MACE-MPA-0 (machine-learned potential) predicts that Y substituting for Ba in Ba2NbRuO6 (Fm-3m) (1 in 8) (remark: doubtful) has a substitutional energy of 0.06 eV.

DFT-PBE predicts that a SnPb3C2Ge2(11-20) slab (No. 156) (film thickness 10.3 Å) has an electronic density of states near the Fermi level (within about 0.2 eV) of 0.309 states/eV per atom.

modified Tersoff (force field) gives a neutral single vacancy in hexagonal diamond Si (48-atom cell, μi = μi(pure element)) a formation energy of 2.82 eV. As measured, Si (Fd-3m) has a vacancy formation energy of 3.95 eV (single crystal, from unified metal diffusion and crystal growth defect data).

HSE06@PBE predicts that an ordered InP0.75As0.25(010) slab (No. 8) (film thickness 4.2 Å) has an ionization potential (IP) of 5.92 eV.

SevenNet-l3i5 (machine-learned potential) gives arsenic at the selenium position in WTaS3Se (No. 156) (on 1 of 4 sublattice sites) (remark: doubtful: it includes the strain energy of another functional's geometry) a substitutional energy of 0.90 eV.

DFT-PBEsol gives a wurtzite CdSe(10-10) slab (No. 186) (film thickness 7.6 Å) a calculated minimum direct band gap of 1.291 eV. Measurements on bulk CdSe (P63mc) find a band gap of 1.74 eV (300 K).

LAK gives the (10-10) surface of wurtzite MgO (P63mc) (5.7 Å film) an electron affinity (EA) of 2.52 eV. In experiments on MgO (rocksalt, Fm-3m), the electron affinity is 0.85 eV (300 K).

PBEsol+D3 predicts that an atomically thin sheet of ordered SnS0.5Se1.5 (No. 6) (1-layer slab) (remark: doubtful) has an electron affinity (EA) of 5.27 eV.

DFT (LDA) gives a ZrSiC2(10-10) slab (No. 186) (film thickness 14.2 Å) an electron affinity (EA) of 3.27 eV.

DFT-r2SCAN gives lead at the aluminum position in ordered In0.5Al0.5Sb (No. 160) (on 1 of 7 sublattice sites) (remark: doubtful: it includes the strain energy of another functional's geometry) a substitutional energy of 0.97 eV.

DFT-PBE gives TiZrC2 (P4/mmm) an atomic volume of 11.7 Å3/atom.

GFN1-xTB (tight binding) predicts that AlIn2Ga2P5 (No. 119) has an atomic volume of 23.5 Å3/atom.

DFT-PBEsol predicts that a neutral single vacancy in bct Sn (No. 139) (32-atom cell, μi = μi(pure element)) has a formation energy of 0.33 eV. As measured, Sn (I41/amd) has a vacancy formation energy of 0.51 eV (assignment to single vacancy uncertain).

r²SCAN+D3(BJ) gives a neutral vacant lithium site in LiHg3 (No. 194) (24-atom supercell) (remark: doubtful) an electronic density of states near the Fermi level (within about 0.4 eV) of 0.269 states/eV per atom.

DFT-PBE predicts that a neutral vacant niobium site (site 1 of 2) in Nb3WSi8 (No. 71) (36-atom supercell) has an electronic density of states near the Fermi level (within about 0.4 eV) of 0.377 states/eV per atom.

SevenNet-0 (machine-learned potential) gives ZrTi3O8 (I-42m) a formation energy from the elements of -3.07 eV per atom.

DFT-r2SCAN gives a neutral vacant carbon site (site 1 of 8) in Ta3NbSi4C8 (No. 156) (48-atom cell, μi = μi(pure element)) (remark: doubtful: it includes the strain energy of another functional's geometry) a formation energy of 1.61 eV.

DFT-r2SCAN predicts that the (110) surface of RuFe2Ni (P4/mmm) (8.4 Å film) has an electronic density of states near the Fermi level (within about 0.2 eV) of 0.694 states/eV per atom, a spin polarization near the Fermi level of -17.28 % and a maximum atom-resolved spin moment of 3.275 μ_B.

MS2 predicts that a neutral vacant tin site (6-fold site) in Sn3GeSi2N8 (No. 44) (28-atom supercell) (remark: doubtful) has a net spin magnetization integrated over the cell of 3.997 μ_B and a maximum atom-resolved spin moment of 0.453 μ_B.

DFT-PBEsol gives Li4Mg4As3P (P-43m) a harmonic average of the effective mass of holes over crystal directions of 0.300 m₀, a G_Hill of 38.76 GPa, an E_Hill of 92.69 GPa, a highest zone-center phonon frequency of the computed cell of 416.4 1/cm, a LiMgP–LiMgAs mixing energy (F-43m endmembers as reference) of 2.452 meV atom⁻¹ and a Voigt-Reuss-Hill Poisson ratio ν_VRH of 0.196.

DFT-PBEsol gives a neutral Nb-on-Sb antisite in Li2SbNbO6 (R3) (40-atom cell) a mean radial displacement of the defect's first coordination shell (positive outward) of -0.009 Å and a maximum change in position of a host atom of 0.073 Å.

DFT-PBE gives a neutral vacant carbon site in rock-salt TaC (C-rich case, periodic cell with 32 atoms) a formation energy of 0.64 eV.

DFT-PBEsol predicts that rutile SnO2 (No. 136) has an atomic volume of 12.2 Å3/atom. In the lab, it shows a volume of 11.97 Å³/atom (diffraction).

DFT-PBEsol predicts that CaAgCoAs2 (I-4m2) (remark: not the ground state) has an electronic density of states near the Fermi level (within about 0.2 eV) of 0.751 states/eV per atom, a spin polarization near the Fermi level of -49.51 % and a maximum atom-resolved spin moment of 0.841 μ_B.